Crystal; Space group; System; Theory; Atomic volume [Å^3/atom]; experiment
V2O5; I4/mmm; at 7.5 GPa; PBEsol; 14; V2O5 (Pmmn) at ambient pressure: volume = 12.65 Å³/atom (diffraction)
Na1 Nb1 Se2; P63/mmc; (0001) plane strained biaxially by -1.2%; PBEsol; 20; unstrained Na1 Nb1 Se2 (P63/mmc): volume = 20.10 Å³/atom (diffraction)